| Crystal | Space group | Case | Theory | K_0 [GPa] | expt. |
|---|---|---|---|---|---|
| tetragonal CeCo2GeSi | I4mm | - | MACE-MPA-0 (machine-learned potential) | 120 | - |
| rhombohedral Ge2ZrTiO6 | R3m | - | SevenNet-0 (machine-learned potential) | 90 | - |
| Mn3FeNi12 | P4/mmm | - | MEAM (force field) | 178 | - |
| GaAl3As3Bi | R3m | - | r2SCAN meta-GGA | 64 | - |
| cubic Ti4CN3 | Pm-3m | at p = 7.5 GPa | PET-MAD-S 1.6 (machine-learned potential) | 272 | - |
| antifluorite Mg2Ge | Fm-3m | - | WC | 53 | bulk modulus = 54.6 GPa (Voigt average from measured stiffnesses) |
| tetragonal Ba2RuPbO6 | P4/mmm | - | MACE-MPA-0 (machine-learned potential) | 100 | - |
| hexagonal TiAl | P-6m2 | - | DFT (PBE) | 106 | TiAl (γ, P4/mmm): bulk modulus = 111 GPa |
| monoclinic W2Mo2BP | P21 | - | PET-MAD-S 1.6 (machine-learned potential) | 262 | - |
| rhombohedral Nb4WSi5 | R-3m | - | PET-MAD-S 1.6 (machine-learned potential) | 149 | - |
| rhombohedral ordered GaTe0.5Se0.5 | R3m | - | DFT-LDA | 33 | - |
| Sr2PNbO6 | P4/mmm | - | SevenNet-l3i5 (machine-learned potential) | 151 | - |
| monoclinic BiSbSe3 | Cm | - | PET-MAD-S 1.6+D3(BJ) (machine-learned potential) | 36 | - |
| monoclinic YScSi2O7 | C2/m | C2-ordered, unlike-pair fraction 67% | MACE-MPA-0 (machine-learned potential) | 140 | - |
| wurtzite InP | - | - | DFT (PBE) | 60 | InP (zincblende, F-43m): bulk modulus = 71.1 GPa (300 K, derived from measured elastic constants, ultrasonic wave velocity) |
| L12 VPd3 | - | - | DFT (PBEsol) | 212 | VPd3 (I4/mmm): bulk modulus = 180.3 GPa (ultrasonic sound velocities at 10 MHz) |